WC gives KBiRu2O6 in #123 a density of states within about 0.2 eV of the Fermi energy of 0.503 states/eV per atom.

HISS gives Zr2Ir2Cu in #15 (remark: doubtful: it relaxed to a cell whose proportions differ from the given one's by over 8%) a density of states within about 0.2 eV of the Fermi energy of 0.562 states/eV per atom.

LDA gives AlB2-type TaB2 (-1.5% [0001] uniaxial strain, lateral dimensions fixed) a density of states within about 0.2 eV of the Fermi energy of 0.314 states/eV per atom and an average electron speed at the Fermi level of 9.089 10⁵ m/s.

In the lab, unstrained Fe3Ge (Pm-3m) shows an ordered moment of 2.2 μB (for Fe, by magnetisation measurements). GGA-PBEsol predicts that Fe3Ge in Fm-3m (+2% biaxial strain in the (110) plane) has a density of states within about 0.2 eV of the Fermi energy of 0.791 states/eV per atom, an average electron speed at the Fermi level of 2.809 10⁵ m/s, a spin polarization near the Fermi level of -23.08 %, a maximum local spin moment of 2.535 μ_B and an avg. in-plane stress (+ = tension) of 7.073 GPa.

r2SCAN+D3(BJ) predicts that TaMoS4 in #187 has a density of states within about 0.2 eV of the Fermi energy of 0.389 states/eV per atom.

HSE predicts that Ru3PtNiAl5 in P4mm (+1.5% shear strain between [001] and [100]) has a density of states within about 0.2 eV of the Fermi energy of 0.221 states/eV per atom, a strain energy of 1.024 meV per atom and a shearing stress (τ) of 1.670 GPa.

LDA predicts that CaRhN in #131 has a density of states within about 0.2 eV of the Fermi energy of 0.465 states/eV per atom.

HSE12s predicts that La4AsTe3 in #65 has a density of states within about 0.2 eV of the Fermi energy of 0.434 states/eV per atom.

r²SCAN predicts that YHfGe in #129 has a density of states within about 0.2 eV of the Fermi energy of 0.657 states/eV per atom, an arithmetic mean of the Voigt and Reuss shear moduli of 52.78 GPa, a polycrystalline Young's modulus (Hill) of 132.9 GPa, an elastic constant C11 of 151.7 GPa, an elastic constant C12 of 77.78 GPa and an elastic constant C13 of 47.90 GPa.

HSE gives Zr2CuAs2 in #194 a density of states within about 0.2 eV of the Fermi energy of 0.369 states/eV per atom, an arithmetic mean of the Voigt and Reuss shear moduli of 59.04 GPa, a polycrystalline Young's modulus (Hill) of 154.0 GPa, an elastic constant C11 of 214.1 GPa, an elastic constant C12 of 107.9 GPa and an elastic constant C13 of 100.4 GPa.

HSE gives ordered Sn0.75Ge0.25 in #122 (in the InSn3 lattice) a density of states within about 0.2 eV of the Fermi energy of 0.448 states/eV per atom.

GGA-PBEsol gives Co2Al3 in #164 (in the Co2Ga3 lattice) a density of states within about 0.2 eV of the Fermi energy of 0.796 states/eV per atom.

PBEsol+D3(BJ) predicts that CaCu2Ga in #166 has a density of states within about 0.2 eV of the Fermi energy of 0.414 states/eV per atom and an average electron speed at the Fermi level of 7.390 10⁵ m/s.

LDA gives Pd2Si in P-62m (-2% biaxial strain in the (11-20) plane) a density of states within about 0.2 eV of the Fermi energy of 0.203 states/eV per atom.

MS-B86bl predicts that Y3ZrRh4 in #123 (+2% (001) biaxial strain) has a density of states within about 0.2 eV of the Fermi energy of 0.606 states/eV per atom.

r²SCAN gives FeRh3 in P63/mmc (on the lattice of NbRh3) a density of states within about 0.2 eV of the Fermi energy of 1.049 states/eV per atom, a spin polarization near the Fermi level of -13.36 % and a maximum local spin moment of 3.515 μ_B.

r2SCAN+rVV10 gives IrMo4Al5 in #123 a density of states within about 0.2 eV of the Fermi energy of 0.566 states/eV per atom.

SCAN predicts that FeB-type TiSi in #62 has a density of states within about 0.2 eV of the Fermi energy of 0.277 states/eV per atom.

r²SCAN gives Mn4CuAl5 in #123 a density of states within about 0.2 eV of the Fermi energy of 0.450 states/eV per atom, a spin polarization near the Fermi level of -28.90 % and a maximum local spin moment of 2.908 μ_B.

GAM gives CaAgAs in #187 a density of states within about 0.2 eV of the Fermi energy of 0.094 states/eV per atom.

HSE predicts that Rh2B3 in #194 has a density of states within about 0.2 eV of the Fermi energy of 0.312 states/eV per atom, an arithmetic mean of the Voigt and Reuss shear moduli of 94.25 GPa, a polycrystalline Young's modulus (Hill) of 254.5 GPa, an elastic constant C11 of 331.4 GPa, an elastic constant C12 of 224.2 GPa and an elastic constant C13 of 225.3 GPa.

GGA-PBEsol gives VGe2 in #180 (-2% (0001) biaxial strain) (remark: doubtful: the average over energy may be far from the value at the Fermi level itself, and can even change the other way) a density of states within about 0.2 eV of the Fermi energy of 0.652 states/eV per atom.

GGA-PBEsol predicts that WGe2 in #180 has a density of states within about 0.2 eV of the Fermi energy of 0.300 states/eV per atom.

r²SCAN gives Sr3Ir in P6322 a density of states within about 0.2 eV of the Fermi energy of 0.523 states/eV per atom.

OFR2 gives sudovikovite (PtSe2) (strained +5.4% in shear between [1-100] and [11-20]) a density of states within about 0.2 eV of the Fermi energy of 0.191 states/eV per atom and an average electron speed at the Fermi level of 3.597 10⁵ m/s.

HSE gives LaGa2 in #191 (in the CaGa2 lattice) (remark: doubtful: it relaxed to a cell whose proportions differ from the given one's by over 8%) a density of states within about 0.2 eV of the Fermi energy of 0.392 states/eV per atom and an average electron speed at the Fermi level of 6.268 10⁵ m/s.

GGA-PBEsol predicts that CoPd2PtTe6 in #148 (pressure: 2 GPa) (remark: doubtful) has a density of states within about 0.2 eV of the Fermi energy of 0.471 states/eV per atom.

optB88-vdW gives Nb3Au in Pm-3n (+0.75% uniaxial strain along [001]) a density of states within about 0.2 eV of the Fermi energy of 1.468 states/eV per atom.

LDA predicts that Co4Hf2Si3Ge in #38 has a density of states within about 0.2 eV of the Fermi energy of 0.567 states/eV per atom.

LDA gives V2Se in P4/nmm (+2.4% uniaxial strain along [001]) a density of states within about 0.2 eV of the Fermi energy of 0.868 states/eV per atom.

OFR2 gives Hf2Co3Ni4 in #12 a density of states within about 0.2 eV of the Fermi energy of 0.864 states/eV per atom, a spin polarization near the Fermi level of -26.42 % and a maximum local spin moment of 1.251 μ_B.

HSE gives CuBeSe2 in #122 a density of states within about 0.2 eV of the Fermi energy of 0.515 states/eV per atom.